1. NbInO4 (F-43m, cubic): GGA-PBEsol (remark: without LO-TO splitting) top optical phonon 976 cm-1; vs measured: NbInO4 (P2/c): highest zone-centre phonon 817 cm⁻¹ (powder, Raman spectroscopy)
2. B4P3Sb (P3m1, trigonal), +0.5% uniaxial strain along [1-100]: PET-OMat-S (machine-learned potential) (remark: without LO-TO splitting) top optical phonon 758 cm-1
3. Mn2B2Si (Cmmm, orthorhombic), -1.6% biaxial strain in the (001) plane: HSE (remark: without LO-TO splitting) top optical phonon 1011 cm-1
4. HgV3 (Pm-3n, cubic): GGA-PBEsol (remark: without LO-TO splitting) top optical phonon 250 cm-1